We ran SevenNet-l3i5 (machine-learned potential) on orthorhombic SrPtZn (Ima2, orthorhombic) ((001)-plane biaxial strain: -1.6%) and found that its volume is 22 Å³/atom.
We ran EAM (force field) on monoclinic WMo (P2/m, monoclinic) ((001)-plane biaxial strain: +3%) and found that its volume is 16 Å³/atom.
We ran DFT-PBEsol on tetragonal LiSbHf₂O₆ (I4̄2m, tetragonal) (under 2 GPa) and found that its volume is 12 Å³/atom.
When Cu3Au-type PdCu₃ ((111)-plane biaxial strain: -1%) is calculated with WC, the volume is 12 Å³/atom. In the lab, unstrained PdCu3 (Pm-3m) shows a volume of 12.56 Å³/atom (diffraction).
When pentlandite Co₉S₈ ((110)-plane biaxial strain: +1.5%) is calculated with DFT-PBEsol, the volume is 13 Å³/atom. In experiments on unstrained Co9S8 (Fm-3m), the volume is 14.39 Å³/atom (diffraction).
We ran SevenNet-0 (machine-learned potential) on monoclinic RuCoNi (Cm, monoclinic) and found that its volume is 12 Å³/atom.
We ran DFT-PBE on rhombohedral BaTiO₃ ((0001)-plane biaxial strain: -0.8%) and found that its volume is 13 Å³/atom. In experiments on unstrained BaTiO3 (R3m), the volume is 12.85 Å³/atom (diffraction).
We ran DFT-PBE on Co4GaBi (P-6m2) and found that its volume is 14 Å³/atom.
We ran DFT-PBEsol on rhombohedral MgZn₄S₄Se (R3m, rhombohedral) and found that its volume is 20 Å³/atom.
When orthorhombic CaIrS₂O (Cmcm, orthorhombic) is calculated with MACE-MPA-0+D3(BJ) (machine-learned potential), the volume is 16 Å³/atom.
We ran PBE+D3(BJ) on monoclinic Zn₂SO₄ (P2/c, monoclinic) and found that its volume is 14 Å³/atom.
We ran PBE+D3(BJ) on In6Ga2Se5S3 (Pm) and found that its volume is 27 Å³/atom.
When alpha-PbO2-type TiO₂ is calculated with SCAN, the volume is 10 Å³/atom. As measured, TiO2 (P42/mnm) has a volume of 10.39 Å³/atom (diffraction).
When orthorhombic WMoS₄ (Pmma, orthorhombic) (under 2 GPa) is calculated with PBE+D3(BJ), the volume is 17 Å³/atom.
When orthorhombic LaThW₂B₈ (Amm2, orthorhombic) ((001)-plane biaxial strain: +1.5%) is calculated with SevenNet-0 (machine-learned potential), the volume is 12 Å³/atom.
We ran DFT-PBE on SmMn6Sn6 (P6/mmm) and found that its volume is 18 Å³/atom.